First-principles data

1. WZrSiGe in Pmm2, no. 25: DFT-PBEsol average volume per atom 16.6 Å³/atom
2. Cs₂NaAlH₆ (cesium sodium aluminum hydride) in Fm3̄m, no. 225: DFT-PBEsol average volume per atom 15.2 Å³/atom
3. intermetallic TiCu₂Ir in Fm3̄m, no. 225: DFT-r2SCAN average volume per atom 13.2 Å³/atom
4. L10 NiPd: DFT-PBEsol (remark: doubtful) average volume per atom 12.7 Å³/atom
5. In₄Ga₂AsP₃Sb₂ in P1, no. 1: r2SCAN+D3(BJ) average volume per atom 26.6 Å³/atom
6. intermetallic VIr in Cmcm, no. 63: OFR2 average volume per atom 13.6 Å³/atom; vs measured: VIr (P4/mmm): volume 14.00 Å³/atom (diffraction)
7. half-Heusler ScPdSb, biaxially strained by +1.5% in the (001) plane: DFT-PBEsol average volume per atom 21.1 Å³/atom
8. sulvanite-type Cu₃VTe₄ in P4̄3m, no. 215: SCAN average volume per atom 24.8 Å³/atom
9. Tl₆WO₁₂ (thallium tungsten oxide) in R3̄, no. 148: DFT-HSE06 average volume per atom 13.5 Å³/atom
10. intermetallic Nb₂MoAu in Fm3̄m, no. 225: MACE-MPA-0 (machine-learned potential) average volume per atom 17.4 Å³/atom
11. CsInH₄ (cesium indium hydride) in F4̄3m, no. 216: DFT-PBEsol average volume per atom 21.2 Å³/atom
12. YNbS₄ (yttrium niobium sulfide) in P2/c, no. 13: DFT-PBEsol average volume per atom 21.0 Å³/atom
13. Be4SeS3 in I4mm: r2SCAN+D3(BJ) average volume per atom 16.5 Å³/atom
14. MgZn₂Se₃ (magnesium zinc selenide) in Cmc2₁, no. 36: DFT-PBEsol average volume per atom 23.6 Å³/atom
15. CdZnGe₂Bi₄ in I4̄, no. 82, biaxially strained by -1.5% in the (001) plane: DFT-r2SCAN average volume per atom 32.8 Å³/atom
16. In₄GaAs₄Sb in I4̄m2, no. 119, biaxially strained by +1.5% in the (001) plane: r2SCAN+D3(BJ)-ATM average volume per atom 28.6 Å³/atom